- Ca<sub>5</sub>MnO<sub>6</sub> in C2/m, monoclinic: r²SCANh formation energy from the elements -3.00 eV per atom
- TiV2C2 in Immm: DFT (r2SCAN) net magnetization 0.00 μB/atom
- Fe7Si4O16 in P-1: r²SCAN+U (remark: the magnetic order is undecided) largest site-resolved magnetic moment 4.03 μ_B, volume magnetization μ<sub>0M</sub> 0.08 T, modulus of the electron spin polarization P(E<sub>F</sub>) 100 %, energy change from FM to the most stable non-FM ordering -38 meV per magnetic atom
- Y2Ge in Pnma, (201) surface: DFT (r2SCAN) γ<sub>surf</sub> 1.07 J/m²
- Cd<sub>3</sub>PCl<sub>3</sub>(0001) surface in P-3m1, trigonal, atoms: as cut, against: water: r²SCAN+rVV10 (remark: from the mean of two faces 1.1 eV apart) semilocal IP 7.08 eV, E<sub>vac</sub> − E<sub>CBM</sub> (semilocal DFT) 4.72 eV
- Ta<sub>3</sub>AlC in Cmcm, orthorhombic: DFT (r2SCAN) net magnetization 0.00 μB/atom
- PbTe3 in P4/mmm, interstitial O: r²SCAN+rVV10 interstitial oxygen binding energy 0.67 eV, ΔV<sub>rel</sub>(O_i) 76.3 Å^3, change in total magnetic moment of the cell on adding one O atom 0.00 μ_B
- SiP<sub>2</sub>O<sub>7</sub> in P6<sub>3</sub>/m, hexagonal, N interstitial defect: r²SCAN, against HSE06's band edges donor energy level below the bottom of the conduction band 6.48 eV, acceptor CTL w.r.t. VBM 4.96 eV, energy separation between the deepest defect level and the nearest band edge 3.23 eV
- Cu<sub>6</sub>Al<sub>5</sub>(112) surface in Cmm2, orthorhombic: DFT (r2SCAN) γ<sub>surf</sub> 1.36 J/m²
- CdC<sub>4</sub>N<sub>2</sub>H<sub>14</sub>Br<sub>4</sub>(001) surface in P2<sub>1</sub>/c, monoclinic: r²SCAN+rVV10 E<sub>vac</sub> − E<sub>CBM</sub> (semilocal DFT) 3.43 eV, semilocal IP 6.78 eV
- CaZn<sub>10</sub>Al<sub>2</sub>(101) surface in Fmmm, orthorhombic: DFT (r2SCAN) γ<sub>surf</sub> 0.93 J/m²
- Co<sub>3</sub>Os in Fm-3m, cubic: DFT (r2SCAN) G 88 GPa, Young modulus 234 GPa
- C<sub>6</sub>H<sub>18</sub>B<sub>10</sub>O<sub>2</sub> in P-1, triclinic: r²SCAN+rVV10 calculated electronic band gap 5.42 eV
- CaTi2O4-type Fe<sub>3</sub>O<sub>4</sub>: r²SCAN+U volume per atom 9.9 Å3/atom [lab value: Fe3O4 (Fd-3m): volume = 10.57 Å³/atom (diffraction)]
- RhSb<sub>16</sub>Si<sub>16</sub>Te<sub>47</sub> in P1, triclinic: r²SCAN+rVV10 volume per atom 31.8 Å3/atom
- NbW4 in R-3m: DFT (r2SCAN) volume per atom 16.2 Å3/atom